First-principles data

Q: What does r²SCAN+U give for La₉Ni₅O₁₉ in Fmm2, orthorhombic?
A: The maximum magnetic moment on an individual atom is 1.61 μ_B, the μ_0M is 0.00 T and the E(lowest non-FM order) − E(FM) is -5 meV per magnetic atom.

Q: What does r²SCAN+rVV10 give for NiO in Fm-3m?
A: The maximum magnetic moment on an individual atom is 1.57 μ_B, the μ_0M is 0.00 T and the E(lowest non-FM order) − E(FM) is -172.8 meV per magnetic atom.
When NiO (Fm-3m) is measured, the ordered moment is 1.77 μB (rocksalt (cubic), antiferromagnetic, for Ni).

Task: estimate the r²SCAN+rVV10 result for Cr₂VO₈ in C2/m, monoclinic (remark: the magnetic order is undecided).
Answer: maximum magnetic moment on an individual atom 0.59 μ_B, μ_0M 0.08 T, magnitude of the spin polarisation of the Fermi-level density of states 99 % and E(lowest non-FM order) − E(FM) 0.0 meV per magnetic atom

Task: estimate the DFT (r2SCAN) result for Mg₂CoGa₃ in Cmcm, orthorhombic (remark: the magnetic order is undecided).
Answer: maximum magnetic moment on an individual atom 0.77 μ_B, μ_0M 0.00 T, magnitude of the spin polarisation of the Fermi-level density of states 0.00 % and E(lowest non-FM order) − E(FM) -3 meV per magnetic atom